First-principles data

formula & symmetry & experiment & theory & result \\
\hline
hexagonal GaNiMn & #194 & bulk modulus 93.7 GPa (hexagonal, low-pressure, 300 K, synchrotron powder XRD in diamond anvil cell) & r²SCAN & modulus of rigidity (G) 67.5 GPa; E 174 GPa; Poisson's ratio 0.29; density 7.83 g/cm3; bulk modulus (K) 137 GPa; universal anisotropy index A^U 0.39 \\
C$_{12}$H$_{11}$Br$_{2}$NO$_{2}$ & #2 & - & r2SCAN+rVV10 & ΔE$_{hull}$ 248 meV per atom; cohesive energy 4.87 eV per atom; density 2.05 g/cm3 \\